HSE06 run on Ta4VGe3 in I4/mcm, (100) face, 10.0 Å thick film (remark: doubtful: it includes the strain energy of another functional's geometry) finished: E_surf = 2.71 J m⁻²
r²SCAN run on NbMo3Al2C2 in P3m1, neutral C-site vacancy (V_C) (next to 6 Mo), 32-atom host supercell finished: DOS near EF (about ±0.4 eV) = 0.431 states/eV per atom
rVV10 run on W3MoS3Te5 in P1, neutral S vacancy (site 3 of 3), 24-atom cell, from the pure elements finished: formation energy = 3.74 eV
rVV10 run on TaSeTe in P3m1, sheet, 4 layers (remark: doubtful) finished: work function Φ = 4.86 eV
r²SCAN run on Hf5TiN6 in P-6m2, neutral Ti on the Hf site (Ti_Hf) (site 1 of 3), 48-atom host supercell finished: DOS near EF (about ±0.4 eV) = 0.258 states/eV per atom
GGA-PBEsol run on CuCd6InO8 in P-42m, neutral Li interstitial defect (Li_i), 32-atom host supercell finished: largest displacement of a host atom = 0.727 angstrom
GGA-PBEsol run on Sc5Si3 in P63/mcm finished: cell parameter a = 7.831 angstrom, c lattice constant = 5.754 angstrom [measured: a = 7.861, c = 5.812 Å (cell quoted from ICSD entry 23932)]
PET-MAD-S 1.6 (machine-learned potential) run on Sc2AlIn3Te8 in C2/m finished: polycrystalline transverse sound velocity = 1.682 km s⁻¹, θD from the mean sound velocity = 175.8 K
evGW0@r2SCAN run on AlAsSiS in P3m1, atomically thin sheet, N = 2 layers finished: calculated VBM–CBM gap = 2.28 eV
SG4 run on MgZnSe2 in Cm, neutral Mg on the Zn site (Mg_Zn) (site 2 of 3), 24-atom supercell, elemental reference states finished: formation energy = -1.04 eV
rev-vdW-DF2 run on NbRu3Si2 in P4/mmm, Ni substituting for Ru (Ni_Ru) (13-fold site), 1-in-12 replacement finished: DOS near EF (about ±0.4 eV) = 0.499 states/eV per atom
HSE06 run on LuSb2O4Cl in P4/mmm finished: calculated largest eigenvalue gap in the neighborhood of the Fermi level = 1.724 eV, calculated highest occupied to lowest unoccupied eigenvalue gap = 1.724 eV